PET-MAD-S 1.6 (machine-learned potential) predicts that GaAl3N3P [#8] (+1.5% biaxial strain parallel to (010)) (remark: without LO-TO splitting) has a highest zone-center phonon of 665 cm⁻¹.
GFN1-xTB (tight binding) gives ordered Ge0.5Si2.5C [#25] (+2.4% [100] uniaxial strain) (remark: without LO-TO splitting) a highest zone-center phonon of 541 cm⁻¹.
LDA gives InAl4N3As2 [#119] (remark: without LO-TO splitting) a highest zone-center phonon of 619 cm⁻¹.
HSE06 predicts that Cd4SSe2Te [#115] (pressurized to 2 GPa) (remark: without LO-TO splitting) has a highest zone-center phonon of 261 cm⁻¹.
GGA-PBEsol gives RuNi3Si2 [P4mm] (remark: without LO-TO splitting) a highest zone-center phonon of 478 cm⁻¹.
WC gives CsInTe2 [#119] (remark: without LO-TO splitting) a highest zone-center phonon of 184 cm⁻¹.
GGA-PBEsol predicts that PtCo2Pd [#99] (remark: without LO-TO splitting) has a highest zone-center phonon of 263 cm⁻¹.
PET-MAD-S 1.6+D3(BJ) (machine-learned potential) gives stannite Cu2HgSiTe4 (+2% biaxial strain parallel to (110)) (remark: without LO-TO splitting) a highest zone-center phonon of 339 cm⁻¹.
r²SCAN predicts that MgZnSi2Sb3P [#1] (ε = +1.6% along [001], all other strain components zero) (remark: without LO-TO splitting) has a highest zone-center phonon of 412 cm⁻¹.
SevenNet-l3i5 (machine-learned potential) gives NiZn5 [#155] (remark: without LO-TO splitting) a highest zone-center phonon of 222 cm⁻¹.
r²SCAN gives MgZrTeO6 [P312] (+3% biaxial strain in the (11-20) plane, other dimensions held) (remark: without LO-TO splitting) a highest zone-center phonon of 655 cm⁻¹.
HSE06 gives La2Rh3Ge [#166] (-4.5% biaxial strain parallel to (0001)) (remark: without LO-TO splitting) a highest zone-center phonon of 279 cm⁻¹.
LDA predicts that CsN3 (cesium azide) [#166] (remark: without LO-TO splitting) has a highest zone-center phonon of 2140 cm⁻¹. Experiment gives CsN3 (I4/mcm) a highest zone-centre phonon of 2022 cm⁻¹ (azide antisymmetric stretch (nu3), infrared active).
GGA-PBEsol predicts that ScNi4Ga [#65] (remark: without LO-TO splitting) has a highest zone-center phonon of 370 cm⁻¹.
HSE12 gives PdIn2 [#140] (remark: doubtful: differences from other cells or methods may come from unequal k-meshes, smearings or other settings; without LO-TO splitting) a highest zone-center phonon of 194 cm⁻¹.
PET-OMAD-S (machine-learned potential) gives In5P2As2Sb [#8] (+0.8% [100] uniaxial strain) (remark: without LO-TO splitting) a highest zone-center phonon of 308 cm⁻¹.
GGA-PBEsol predicts that ZrPtAl [#189] (remark: without LO-TO splitting) has a highest zone-center phonon of 328 cm⁻¹.
HSE12 gives MgTaZn2 [#225] (remark: without LO-TO splitting) a highest zone-center phonon of 266 cm⁻¹.
GGA-PBEsol gives Ba3Sn2S7 [#139] (remark: without LO-TO splitting) a highest zone-center phonon of 349 cm⁻¹.
r²SCAN+rVV10 predicts that Ti3S3Se2Te [P3m1] (remark: without LO-TO splitting) has a highest zone-center phonon of 376 cm⁻¹.
HISS predicts that LuCuOTe [P4/nmm] (remark: without LO-TO splitting) has a highest zone-center phonon of 525 cm⁻¹.
SevenNet-l3i5 (machine-learned potential) predicts that HfNb3CN3 [#156] (remark: without LO-TO splitting) has a highest zone-center phonon of 758 cm⁻¹.
PET-MAD-S 1.6 (machine-learned potential) predicts that Hf4PtRh [#123] (remark: without LO-TO splitting) has a highest zone-center phonon of 168 cm⁻¹.
MACE-MPA-0 (machine-learned potential) gives C40 vanadium disilicide [#180] (-1% biaxial strain parallel to (11-20)) (remark: without LO-TO splitting) a highest zone-center phonon of 424 cm⁻¹.
Stillinger-Weber (force field) predicts that Cd4SSeTe2 [#160] (remark: without LO-TO splitting) has a highest zone-center phonon of 343 cm⁻¹.
r²SCAN predicts that EuAg4Sb2 [#166] (remark: without LO-TO splitting) has a highest zone-center phonon of 142 cm⁻¹.
GGA-PBEsol gives TaO [P4/nmm] (remark: without LO-TO splitting) a highest zone-center phonon of 518 cm⁻¹.
r²SCAN gives B2 TiCo [#221] (+2% biaxial strain parallel to (110)) (remark: without LO-TO splitting) a highest zone-center phonon of 243 cm⁻¹.
EAM (force field) gives B2 nickel monoaluminide [#221] (+1% [110] uniaxial strain) (remark: without LO-TO splitting) a highest zone-center phonon of 326 cm⁻¹.
LDA predicts that CsAuC2 [#123] (remark: without LO-TO splitting) has a highest zone-center phonon of 2030 cm⁻¹. In the lab, CsAuC2 (P4/mmm) shows a highest zone-centre phonon of 1993 cm⁻¹ (powder, Raman).
r²SCAN predicts that HfNbSi2O7 [#5] (cell parameters taken from HfVSi2O7) (remark: without LO-TO splitting) has a highest zone-center phonon of 1251 cm⁻¹.
HSE06 gives Cd2Ge2AsP3 [#5] (-2% [100] uniaxial strain) (remark: without LO-TO splitting) a highest zone-center phonon of 393 cm⁻¹.